CaMg₂Co (space group No. 63) by PBEsol → atomic volume 21 Å^3/atom
ordered GeSe₀.₅Te₀.₅ (space group No. 31), biaxially strained by -1.2% in the (010) plane by rev-vdW-DF2 → atomic volume 26 Å^3/atom
Bi₂GeO₅ (space group No. 36) by MACE-MPA-0 (machine-learned potential) → atomic volume 15 Å^3/atom [experiment: volume 14.46 Å³/atom (diffraction)]
Co₂Pt₄AuCu (space group No. 99), biaxially strained by +1.5% in the (110) plane by EAM (force field) → atomic volume 14 Å^3/atom
Ba₂Os₃O₈ (space group No. 12) by PET-OMat-S (machine-learned potential) → atomic volume 16 Å^3/atom
Ti₃Rh₂Cu₂Al (space group No. 25), biaxially strained by +0.8% in the (001) plane by r²SCAN → atomic volume 15 Å^3/atom
Y2ScInN4 (space group Pmmm) by r²SCAN → atomic volume 13 Å^3/atom
ordered SnS₀.₂₅Se₀.₅Te₀.₂₅ (space group No. 119) by PET-MAD-S 1.6 (machine-learned potential) → atomic volume 28 Å^3/atom
ordered Cd₀.₄Hg₀.₆Te (space group No. 160) by BEEF-vdW → atomic volume 38 Å^3/atom
Mg₂BO₃F (space group No. 167) by PET-OMat-S (machine-learned potential) → atomic volume 16 Å^3/atom [experiment: Mg2BO3F (Pnma): volume 9.69 Å³/atom (diffraction)]
ordered HfSe₁.₂₅S₀.₇₅ (space group No. 6), Pm atomic arrangement with 50% mixed pairs by PET-OMAD-S+D3(BJ) (machine-learned potential) → atomic volume 22 Å^3/atom
Mo₃Pt₅ (space group No. 55) by MEAM (force field) → atomic volume 15 Å^3/atom
Mo₄AlGeC₂ (space group No. 187), biaxially strained by +1.2% in the (101̄0) plane by r²SCAN+rVV10 → atomic volume 13 Å^3/atom
AlIrLi2 (space group I4/mmm) by LDA → atomic volume 13 Å^3/atom
ordered In₀.₆Ga₀.₄As₀.₆Sb₀.₄ (space group No. 44), -1.5% uniaxial deformation along [010] by TM → atomic volume 28 Å^3/atom
La2Rh4FeSb3 (space group P-4m2) by HSE06 → atomic volume 21 Å^3/atom
La₂PdMgSb₂O₂ (space group No. 115) by r²SCAN → atomic volume 22 Å^3/atom
Pd₇In (space group No. 139), -4.5% uniaxial deformation along [001] by r²SCAN → atomic volume 15 Å^3/atom
Ta₂W₃Mo₂ (space group No. 166), biaxially strained by -2% in the (0001) plane by PET-MAD-S 1.6 (machine-learned potential) → atomic volume 16 Å^3/atom
InAl7As7P (space group Cm), at 2 GPa by PBEsol → atomic volume 23 Å^3/atom
SnSbSe₂ (space group No. 11), biaxially strained by -1.5% in the (001) plane by PBEsol → atomic volume 26 Å^3/atom
ordered Ba₀.₂₅Sr₀.₇₅O (space group No. 221) by r²SCAN → atomic volume 18 Å^3/atom
Ni₂Cu₇Sn₃ (space group No. 156), pressurized to 10 GPa by r²SCAN → atomic volume 13 Å^3/atom
Mg₂GdAg (space group No. 139), pressurized to 3 GPa by PBEsol → atomic volume 20 Å^3/atom